crystal  symmetry  case  method  remark  result  expt.
Ga₃In₃P₄Sb₂  P3m1, No. 156  -  DFT (LDA)  -  computed band gap 0.00 eV  -
In₂ScN₃  Immm, No. 71  -  DFT (r2SCAN)  -  CBM effective mass 0.15 mₑ  -
InAuBa  P-6m2, No. 187  -  r2SCAN+rVV10  -  D(E) averaged from about 0.2 eV below to about 0.2 eV above EF 0.597 states/eV per atom; average band velocity magnitude at EF 5.829 10⁵ m/s  -
InAu  Pnma, No. 62  -  rMS-RPBEl  -  cell volume per atom 21.1 Å³/atom  -
AgBSe₂  Cc, No. 9  -  hybrid DFT (HSE06)  without LO-TO splitting  highest optical phonon frequency at Γ 818 cm⁻¹  -
Y₂TeS  R3m, No. 160  -  DFT (r2SCAN)  -  D(E) averaged from about 0.2 eV below to about 0.2 eV above EF 0.176 states/eV per atom; average band velocity magnitude at EF 3.263 10⁵ m/s; G_VRH 48.96 GPa; isotropic Young's modulus in the Voigt–Reuss–Hill (VRH) scheme 121.8 GPa; elastic tensor component C11 131.0 GPa; elastic tensor component C12 42.54 GPa  -
Si₂CN₄  Aea2, No. 41  +1.2% uniaxial strain parallel to [100]  GFN1-xTB (tight binding)  -  cell volume per atom 14.4 Å³/atom  -
AlIn₃Sb₂As₂  R3m, No. 160  biaxially strained by -2.4% in the (0001) plane  hybrid DFT (HSE06)  -  computed band gap 0.00 eV  -
Pt₂TiZrSi₂  P-4m2, No. 115  biaxially strained by -2.4% in the (100) plane  B1WC  -  computed minimum direct band gap 1.921 eV  -
WPbCaO₆  P312, No. 149  fixed SrPbWO₆ cell  hybrid DFT (HSE06)  -  computed minimum direct band gap 2.869 eV  -
YAgS₂  I4₁/amd, No. 141  -  r2SCAN+D3(BJ)  -  CBM effective mass 0.28 mₑ  -
B1 MgS  -  -  PET-OMAD-S (machine-learned potential)  -  G_VRH 54.18 GPa; isotropic Young's modulus in the Voigt–Reuss–Hill (VRH) scheme 129.7 GPa; relative total energy (P42/mnm phase taken as zero) -100.9 meV per atom; Voigt-Reuss-Hill Poisson ratio ν_VRH 0.197; longitudinal acoustic velocity (polycrystalline average) 7.296 km/s; speed of sound (shear waves, polycrystal) 4.482 km/s  -
GaN  -  -  DFT (r2SCAN)  -  cell volume per atom 11.4 Å³/atom  volume 11.52 Å³/atom (diffraction)
Zn₂ScSbSO₅  P1, No. 1  -  HLE17  -  computed minimum direct band gap 2.080 eV  -
MoWCo6  Cmmm  -  PBEsol+DMFT  -  maximum dynamically screened moment of a d shell in the paramagnetic state 0.474 μB; largest instantaneous d-shell moment m_inst 1.756 μB; quasi-particle mass in units of the bare band mass 1.605  -
LuLaO₃  P-6m2, No. 187  -  DFT (PBEsol)  -  CBM effective mass 0.50 mₑ  -
Zn₂Pb₂SSe₃  Pm, No. 6  -  hybrid DFT (HSE06)  -  computed band gap 0.43 eV  -
TaW5  Cmmm  -3.6% uniaxial strain along [001]  SevenNet-l3i5 (machine-learned potential)  -  cell volume per atom 16.2 Å³/atom  -
AgNa2BiBr6  R3  -  TASK  -  CBM effective mass 0.76 mₑ  -
PdHfSc₂  P4/mmm, No. 123  -  optB88-vdW  -  enthalpy of formation -0.44 eV per atom  -
TaNbGe  Fmmm  +1% uniaxial strain along [001]  hybrid DFT (HSE06)  -  computed band gap 0.00 eV  -
HgAgCuGeSe₃Te  P1, No. 1  -  HISS  -  cell volume per atom 25.9 Å³/atom  -
TaCuAl  Imma  -  hybrid DFT (HSE06)  -  cell volume per atom 14.5 Å³/atom  -
Pb₂Cu₂ScCa  P-3m1, No. 164  -  DFT (LDA)  -  min. optical phonon freq. at Γ (imag. as negative) 57.44 cm⁻¹  -
SnGa₂Sr₃Ge  Imm2, No. 44  -  DFT (r2SCAN)  -  cell volume per atom 29.2 Å³/atom  -
InZnAgMn  P4mm, No. 99  -  PBEsol+DMFT  -  maximum dynamically screened moment of a d shell in the paramagnetic state 3.314 μB; largest instantaneous d-shell moment m_inst 3.483 μB  -
Ga₂CaSiP₃N  Cm, No. 8  -  OFR2  -  CBM effective mass 0.18 mₑ  -
löllingite (FeAs₂)  -  -  PET-OMAD-S (machine-learned potential)  -  G_VRH 92.64 GPa; isotropic Young's modulus in the Voigt–Reuss–Hill (VRH) scheme 228.4 GPa; Voigt-Reuss-Hill Poisson ratio ν_VRH 0.233; longitudinal acoustic velocity (polycrystalline average) 5.872 km/s; speed of sound (shear waves, polycrystal) 3.466 km/s; ΘD (elastic) 466.1 K  Debye temperature 510 K (single crystal, calorimetric, specific heat)
BeAg2SnTe4  I-4  -  DFT (r2SCAN)  -  cell volume per atom 30.3 Å³/atom  -
Ca₂PF  Pmmn, No. 59  -  WC  -  cell volume per atom 20.8 Å³/atom  -
GaIn₃  Pm-3m, No. 221  -  SCAN  -  D(E) averaged from about 0.2 eV below to about 0.2 eV above EF 0.464 states/eV per atom; average band velocity magnitude at EF 11.58 10⁵ m/s  -
K4Ga3BC4  Imm2  -  hybrid DFT (HSE06)  -  CBM effective mass 0.29 mₑ  -